{"formula": "KZn4As3", "sg": "P4/mmm", "xc": "DFT-PBEsol", "formation energy [eV atom⁻¹]": -0.25}
{"formula": "NbW₆", "sg": "C2/m, no. 12", "xc": "GFN1-xTB (tight binding)", "remark": "without LO-TO splitting", "highest Γ-point phonon frequency [1/cm]": 255}
{"formula": "SrTiO₃", "sg": "R3m, no. 160", "xc": "GW (G0W0 from PBE)", "calculated bandgap [eV]": 3.72, "experiment": "SrTiO3 (Pm-3m): band gap 3.2 eV (powder, photoelectrochemical photocurrent spectrum)"}
{"formula": "SnTiSi₂O₈", "sg": "Pmmm, no. 47", "case": "at the lattice parameters of SnGeSi₂O₈", "xc": "DFT-PBE", "mean nearest-neighbour distance [Å]": 1.848, "mean distance d_avg of the 6 nearest atoms from the Ti site [Å]": 1.924}
{"formula": "Pb5SSeTe3", "sg": "I4mm", "case": "+1.6% uniaxial strain along [001]", "xc": "BLYP", "calculated bandgap [eV]": 0.95}
{"formula": "Zn₂VSeO₇", "sg": "P2₁, no. 4", "xc": "PBE+U", "maximum site-projected spin moment [μB]": 0.250}
{"formula": "MgZnO2", "sg": "R-3m", "case": "-1% uniaxial strain along [0001]", "xc": "PBEsol+D3", "volume per atom [Å³ per atom]": 9.4}
{"formula": "CoNi₃Si₈", "sg": "C2/m, no. 12", "case": "uniaxial ε_[010] = +2%, ε⊥ = 0", "xc": "DFT-PBE", "DOS within ~0.4 eV of EF [states/eV per atom]": 0.231, "E_strain [meV per atom]": 4.002, "uniaxial normal stress (compression negative) [GPa]": 4.726}
{"formula": "Bi₇AsSe₄", "sg": "P3m1, no. 156", "case": "sheared by +3% between the [11̄00] and [0001] axes", "xc": "GFN1-xTB (tight binding)", "E_strain [meV per atom]": -4.794, "τ [GPa]": -0.544}
{"formula": "ScGaN2", "sg": "P3m1", "xc": "DFT-PBE", "shear modulus (VRH average) [GPa]": 58.45, "VRH Young's modulus [GPa]": 154.7, "c11 [GPa]": 242.9, "c12 [GPa]": 106.5, "c13 [GPa]": 105.6}
{"formula": "Al2PAs", "sg": "P-4m2", "xc": "DFT-r2SCAN", "remark": "without LO-TO splitting", "highest Γ-point phonon frequency [1/cm]": 448}
{"formula": "Au₃Ag₃Sn₂", "sg": "P4mm, no. 99", "case": "at 10 GPa", "xc": "DFT-PBE", "volume per atom [Å³ per atom]": 18.1}